Calculated properties

| crystal | space group | case | method | result | experiment |
|---|---|---|---|---|---|
| YUAs2 | R-3m | - | r²SCAN | net magnetization 0.00 μB/atom | - |
| monoclinic Cr2VO5 | C2/c | - | r2SCAN+U | enthalpy of formation -2.37 eV atom⁻¹ | - |
| orthorhombic ScPdZn | Cmcm | - | r²SCAN | enthalpy of formation -0.74 eV atom⁻¹ | - |
| tetragonal LiMgBN2 | I-4m2 | - | r²SCAN | G 26 GPa; Young's modulus of elasticity 70 GPa | - |
| orthorhombic PdPt4Ga3 | Cmmm | - | PBE | G 53 GPa; Young's modulus of elasticity 145 GPa | - |
| ReRu2B3 | I41md | - | r²SCAN | G 203 GPa; Young's modulus of elasticity 507 GPa | - |
| rhombohedral FeIn2Se4 | R3m | - | r2SCAN+rVV10 | enthalpy of formation -0.52 eV atom⁻¹ | - |
| monoclinic V5Pd | C2/m | - | PBE | net magnetization 0.00 μB/atom | - |
| orthorhombic Mn2OS | Pmc21 | - | PBE | highest magnetic moment on any atom 3.55 Bohr magnetons; saturation magnetisation μ_0M_s 0.00 T; energetic preference for ferromagnetism over the lowest-lying alternative ordering -389 meV per magnetic atom | - |
| LBO (LiB3O5) | Pna21 | - | a fit to the RPA's screening (on r2SCAN's bands) | inverse range of the dielectric screening 1.46 Å⁻¹ | - |
| rhombohedral Al3CrO6 | R3 | element: Cr | PBEsol+U+V | mean linear-response U 6.33 eV; linear-response inter-site V averaged over the ligands 0.93 eV; d-orbital contribution to the valence band maximum from PBEsol+U+V 10 % | - |
| B2 TlBr | - | - | r²SCAN | density 7.39 g cm⁻³; decomposition energy (negative if stable) -179 meV/atom; cohesive energy 2.68 eV atom⁻¹ | density = 7.462 g/cm³ (single crystal, 300 K), cohesive energy = 2.4 eV per atom |
| Li2SiAs2 | I-42d | - | r2SCAN+rVV10 | V/N 19.5 Å^3/atom | - |
| BaNiNpN3 | Cmcm | - | r²SCAN | bulk modulus 113 GPa | - |
| rhombohedral Ta3Be5Sn | R3m | - | r²SCAN | V/N 12.8 Å^3/atom | - |
| cubic Fe4Co3Ir | Im-3m | - | r²SCAN | highest magnetic moment on any atom 3.20 Bohr magnetons; saturation magnetisation μ_0M_s 2.27 T; absolute spin polarisation at the Fermi level 35 %; energetic preference for ferromagnetism over the lowest-lying alternative ordering 170 meV per magnetic atom | - |
| rhombohedral Nb2Co2GaSb | R3m | - | GLLB-SC | theoretical difference between the direct and fundamental band gaps (GLLB-SC) 0.00 eV | - |
| triclinic CoNbBr6 | P1 | - | r2SCAN+U+rVV10 | V/N 28.9 Å^3/atom | - |
| tetragonal YNi8BeSi4 | I4/mcm | - | r²SCAN | density 6.87 g cm⁻³; decomposition energy (negative if stable) 10 meV/atom; cohesive energy 5.19 eV atom⁻¹; density of states at the Fermi energy 0.62 per eV per atom | - |
| monoclinic TcOCl2·2H2O | C2/m | - | r2SCAN+rVV10 | V/N 12.5 Å^3/atom | - |
| orthorhombic RbCuO2 | Cmcm | - | r2SCAN+rVV10 | G 16 GPa; Young's modulus of elasticity 43 GPa | - |
| cubic Li4SiO4 | P-43m | - | HSE06 | theoretical smallest direct band-gap energy Eg,dir 7.97 eV | - |
| triclinic Li5V2Mo3O10 | P-1 | - | r2SCAN+U+rVV10 | highest magnetic moment on any atom 1.67 Bohr magnetons; saturation magnetisation μ_0M_s 0.00 T; energetic preference for ferromagnetism over the lowest-lying alternative ordering -187 meV per magnetic atom | - |
| orthorhombic K2NaGaP2 | Ibam | - | PBE | enthalpy of formation -0.48 eV atom⁻¹ | - |
| tetragonal CeCo9Si4 | I4/mcm | - | PBEsol | V/N 11.7 Å^3/atom | - |
| cubic Rb2NaAcCl6 | Fm-3m | - | HSE06 | theoretical energy gap 6.05 eV | - |
| tetragonal MnIr3Pt2Cu2 | P4/mmm | - | r²SCAN | enthalpy of formation -0.20 eV atom⁻¹ | - |
| orthorhombic Ca2Si | Pnma | - | r²SCAN | V/N 27.6 Å^3/atom | - |
| m-Li2ZrO3 | - | - | HSE06 | theoretical smallest direct band-gap energy Eg,dir 5.52 eV | smallest direct gap = 5.5 eV (powder, UV-vis diffuse reflectance) |
| K2CoTe2 | Ibam | - | r2SCAN+rVV10 | highest magnetic moment on any atom 2.26 Bohr magnetons; saturation magnetisation μ_0M_s 0.00 T; energetic preference for ferromagnetism over the lowest-lying alternative ordering -121 meV per magnetic atom | - |
| LuAcCl6 | P-6 | - | r2SCAN+rVV10 | net magnetization 0.00 μB/atom | - |
| orthorhombic BaInO2F | Pmma | - | r²SCAN | enthalpy of formation -2.70 eV atom⁻¹ | - |